Computed values

Calculations on Rb₂NiH₄ [No. 139] with DD-r²SCANH yield a theoretical direct band gap of 4.732 eV. With evGW0@r²SCAN, we obtain for rhombohedral InSe (+2.4% (101̄0) biaxial strain) a theoretical direct band gap of 1.472 eV. As measured, unstrained InSe (rhombohedral, R3m) has a smallest direct gap of 1.35 eV. Calculations on PbGe₂Br₆ [No. 12] with LDA yield a theoretical direct band gap of 1.942 eV. Calculations on Li₂MgSiS₄ [No. 82] ((001) in-plane biaxial strain of +2%, no out-of-plane cell relaxation) with GGA-PBEsol yield a theoretical direct band gap of 3.552 eV. Calculations on Pb₂CdHgSe₄ [No. 121] with HSE06 yield a theoretical direct band gap of 1.314 eV and an orientationally averaged effective hole mass (harmonic average) of 0.703 m₀. With HSE06+D3(BJ), we obtain for C7H9NO2S [P1] a theoretical direct band gap of 5.139 eV. Calculations on Ca₂CdPSb [No. 36] (-0.5% [100] uniaxial strain) with r²SCAN yield a theoretical direct band gap of 1.119 eV. Calculations on Cd₆SnO₈ [No. 225] (P = 2 GPa) with HSE06 yield a theoretical direct band gap of 1.456 eV. With HSE06+D3(BJ), we obtain for CH₃N₃O₂S [No. 2] (P = 1.5 GPa) a theoretical direct band gap of 5.807 eV. With evGW@r²SCAN, we obtain for Pb₃ZrTi₂O₉ [No. 65] (P = 6 GPa) a theoretical direct band gap of 3.254 eV. Calculations on coesite (SiO₂) (-2.4% uniaxial deformation along [001], cell otherwise fixed) with HSE06 (remark: doubtful: a label or description may not fit the structure that was computed) yield a theoretical direct band gap of 8.021 eV. Measurements on unstrained SiO2 (P42/mnm) find an optical gap of 8.75 eV (single crystal, 290 K, optical absorption threshold). With HSE06, we obtain for Pb₂CdS₃ [No. 139] (+1.5% (110) biaxial strain) a theoretical direct band gap of 1.609 eV, an E_strain of 3.451 meV/atom and a mean in-plane stress (negative in compression) of 1.386 GPa. With rVV10, we obtain for C₂H₃AuClN [No. 11] (P = 1 GPa) a theoretical direct band gap of 3.228 eV. Calculations on Al₄ZrGeS₁₀ [No. 38] with DSH yield a theoretical direct band gap of 1.723 eV. With DD-r²SCANH, we obtain for C₆H₆BIO₂ [No. 2] a theoretical direct band gap of 5.990 eV. With HSE06+D3(BJ), we obtain for In₃Al₃S₂Te₄ [No. 8] a theoretical direct band gap of 1.941 eV. With N12, we obtain for Pb₃STe₂ [No. 164] a theoretical direct band gap of 0.707 eV. Calculations on BeTe [F-43m] (+2.4% uniaxial strain along [110], other dimensions held) with HSE06 yield a theoretical direct band gap of 4.274 eV, an orientationally averaged effective hole mass (harmonic average) of 0.284 m₀, an E_strain of 4.771 meV/atom and a uniaxial stress (tension positive) of 2.793 GPa. When unstrained BeTe (F-43m) is measured, the smallest direct gap is 4.1 eV (298 K). Calculations on MoO₃ [No. 63] (-1.6% (100) biaxial strain) with HSE06 yield a theoretical direct band gap of 1.927 eV. Experimentally, MoO3 (orthorhombic alpha-MoO3, Pnma) has a smallest direct gap of 3.2 eV (nanostructure, diffuse reflectance spectroscopy). Calculations on C₈H₅BrN₄ [No. 2] (P = 3 GPa) with DD-RSH-CAM yield a theoretical direct band gap of 4.609 eV. With LDA (VWN), we obtain for CaLu₂O₄ [No. 227] a theoretical direct band gap of 3.582 eV. Calculations on Pb₅Sn₂Te₇ [No. 71] (Immm ordering, 48% unlike pairs) with HSE06 yield a theoretical direct band gap of 0.801 eV. With HSE06+D3, we obtain for CdI2-type NiO₂ (+3.38% shear, axes [112̄0] and [11̄00]) a theoretical direct band gap of 2.788 eV, an orientationally averaged effective hole mass (harmonic average) of 1.754 m₀, an E_strain of 5.691 meV/atom and a τ of 5.337 GPa. Calculations on Ag₆TeO₆ [No. 148] with GW (G0W0@r²SCAN) yield a theoretical direct band gap of 1.841 eV. With HSE06, we obtain for GaInAl₂N₄ [No. 12] (+0.75% [001] uniaxial strain) a theoretical direct band gap of 3.564 eV, an E_strain of 0.552 meV/atom and a uniaxial stress (tension positive) of 2.506 GPa. Calculations on Cu₂SnSe₂Te [No. 36] (P = 0.5 GPa) with HSE06 yield a theoretical direct band gap of 0.475 eV. Calculations on Rb₂TeBr₂Cl₂I₂ [No. 12] (-4.5% [010] uniaxial strain) with MN12-SX yield a theoretical direct band gap of 2.642 eV and an orientationally averaged effective hole mass (harmonic average) of 1.480 m₀. Calculations on Sc₃Cu₃SeS₅ [No. 157] with HSE06 yield a theoretical direct band gap of 2.609 eV and an orientationally averaged effective hole mass (harmonic average) of 0.780 m₀. With HSE06, we obtain for Mg₄SeSTe₂ [No. 39] a theoretical direct band gap of 3.083 eV. With SCAN, we obtain for C₄H₈N₂O₃ [No. 4] (P = 1 GPa) a theoretical direct band gap of 4.942 eV. With GW (G0W0@PBEsol), we obtain for Y₂Se₃ [No. 164] (+0.75% shear, axes [11̄00] and [0001]) a theoretical direct band gap of 2.465 eV and a median energy of optical excitations of 5.391 eV. With HSE06, we obtain for titanite-type CaGe₂O₅ [No. 15] (+1.2% (100) biaxial strain) a theoretical direct band gap of 4.346 eV.